r2SCAN meta-GGA run on CuRuCo₆Ta₄ (Cm) (remark: doubtful: it includes the strain energy of another functional's geometry) finished: enthalpy of formation = -0.07 eV/atom
r2SCAN meta-GGA run on HfTa2WC4 (R3m) finished: atomic volume = 11.2 Å^3/atom
rSCAN run on layered perovskite MoSr₂O₄ (I4/mmm), under biaxial strain of +3% in the (001) plane finished: electronic density of states near the Fermi level (within about 0.2 eV) = 0.513 states/eV per atom
DFT (PBE) run on RuIr (R3̄m) finished: electronic density of states near the Fermi level (within about 0.4 eV) = 0.914 states/eV per atom
r2SCAN meta-GGA run on cubic perovskite NiLaO₃ finished: atomic volume = 11.0 Å^3/atom [observed: NiLaO3 (R-3c): volume = 11.25 Å³/atom (diffraction)]
PET-OMAD-S+D3(BJ) (machine-learned potential) run on OsGe (P213), -0.8% biaxial strain in the (111) plane (remark: without LO-TO splitting) finished: highest phonon wavenumber at q = 0 (without LO–TO splitting) = 315 cm^-1
MACE-MPA-0 (machine-learned potential) run on ScInAl2O6 (R3), +2% biaxial strain in the (11-20) plane, other dimensions held (remark: without LO-TO splitting) finished: highest phonon wavenumber at q = 0 (without LO–TO splitting) = 633 cm^-1
optB88-vdW run on SnCdO₂ (P4/nmm), at 1 GPa finished: atomic volume = 16.9 Å^3/atom
r2SCAN meta-GGA run on CPH₆F, 2D form (remark: doubtful) finished: ionisation energy = 6.70 eV
r2SCAN meta-GGA run on TaPb₂LaO₆ (C2/m), under biaxial strain of +2.4% in the (001) plane finished: atomic volume = 15.7 Å^3/atom
PBE+U run on Pb2FeTa6O18 (Cm) finished: highest spin magnetic moment among all atomic sites = 3.740 μ_B
r²SCAN+rVV10 run on AlPt₂ (P6₃/mmc) (remark: doubtful: it includes the strain energy of another functional's geometry) finished: enthalpy of formation = -0.82 eV/atom [observed: AlPt2 (Pmma): formation enthalpy = -264 kJ/mol (quoted from the de Boer 1988 and Pretorius 1991 compilations)]
DFT (PBEsol) run on SnZnCdO₄ (Imma), +1.6% biaxial strain in (010), no Poisson relaxation (remark: doubtful) finished: strain-induced change in total energy = 5.370 meV atom⁻¹
r2SCAN meta-GGA run on Al₂BeP₂S (P6̄m2), cell parameters taken from BeSc₂P₂S (remark: doubtful) finished: direction-averaged hole mass mh (harmonic mean) = 0.435 m₀
MACE-MPA-0 (machine-learned potential) run on Sc₂InBN₄ (I4̄m2) finished: enthalpy of formation = -0.51 eV/atom
DFT (PBE) run on Mn₂NbP₁₂ (C2/c) finished: highest spin magnetic moment among all atomic sites = 0.230 μ_B
DFT (PBEsol) run on GeSnSSe (R3m), under biaxial strain of -1% in the (0001) plane finished: a-axis lattice constant = 3.936 Å, unit cell dimension c = 20.11 Å, volumetric mass density = 5.581 g/cc, mean distance to the closest neighbouring atom = 2.714 Å, shortest Ge–X distance (X in the first shell) = 2.688 Å, longest Ge–neighbour distance in the first coordination sphere = 2.826 Å
r2SCAN meta-GGA run on metacinnabar (HgS) (remark: doubtful) finished: volumetric mass density = 7.415 g/cc [observed: density = 7.7 g/cm³ (black, cubic, 298 K)]
PBE+SOC run on TiBaO₃ (Amm2) finished: atomic volume = 13.3 Å^3/atom [observed: volume = 12.85 Å³/atom (diffraction)]
SevenNet-0 (machine-learned potential) run on Ni₃CoHf₂Si₄ (C222) finished: polycrystalline shear modulus in the Voigt-Reuss-Hill approximation = 41.90 GPa, Hill Young's modulus EH = 116.3 GPa
r2SCAN meta-GGA run on Na₃AsSe₃ (R3c) finished: average electron effective mass = 0.94 m₀
PBE0 run on 2H-AlN, uniaxial strain ∥ [0001]: +2%, transverse dimensions constant finished: computed minimum vertical band gap = 6.162 eV [observed: unstrained AlN (wurtzite, P63mc): band gap = 6.28 eV (300 K)]
TPSS run on Ni₃RuGe₂Si₂ (Pm) finished: electronic density of states near the Fermi level (within about 0.2 eV) = 0.245 states/eV per atom
DFT (PBEsol) run on AuPtBa₂As₂ (P6̄m2), under biaxial strain of +0.75% in the (112̄0) plane finished: electronic density of states near the Fermi level (within about 0.2 eV) = 0.355 states/eV per atom
DFT (PBEsol) run on KCoO2 (Cmme) finished: highest spin magnetic moment among all atomic sites = 2.526 μ_B
PET-OMat-S (machine-learned potential) run on Ti₂SnBa₃O₉ (P4/mmm), -0.8% axial strain in the [001] direction finished: atomic volume = 13.6 Å^3/atom
SevenNet-0+D3(BJ) (machine-learned potential) run on Ti₃HfO₈ (P2/m), under biaxial strain of -1.5% in the (100) plane finished: strain-induced change in total energy = 4.083 meV atom⁻¹, average in-plane normal stress (+ tensile, − compressive) = -3.955 GPa
DFT (PBE) run on GaIn₃S₄, 2D form, in-plane strain: -0.5%, biaxial finished: computed bandgap = 2.06 eV
SevenNet-l3i5 (machine-learned potential) run on Cu₄AuY (F4̄3m) finished: polycrystalline shear modulus in the Voigt-Reuss-Hill approximation = 38.20 GPa, Hill Young's modulus EH = 103.8 GPa, C11 = 165.8 GPa, C12 = 100.8 GPa, C44 = 42.58 GPa
DFT (PBEsol) run on SnPb₂SSe₂ (Immm), +1.5% axial strain in the [100] direction finished: a-axis lattice constant = 4.286 Å, unit-cell edge length b = 5.999 Å, unit cell dimension c = 12.59 Å, volumetric mass density = 7.418 g/cc, mean distance to the closest neighbouring atom = 2.964 Å, shortest Se–X distance (X in the first shell) = 2.976 Å
revPBE run on antiperovskite GaFe₃N, nonmagnetic calculation (remark: doubtful: it includes the strain energy of another functional's geometry) finished: energy relative to the ferromagnetically initialized state = 114.0 meV per Fe atom
DFT (PBE) run on AuPd (R3̄m), under biaxial strain of -1% in the (0001) plane finished: electronic density of states near the Fermi level (within about 0.2 eV) = 0.625 states/eV per atom, average electron speed at the Fermi level = 5.303 10⁵ m/s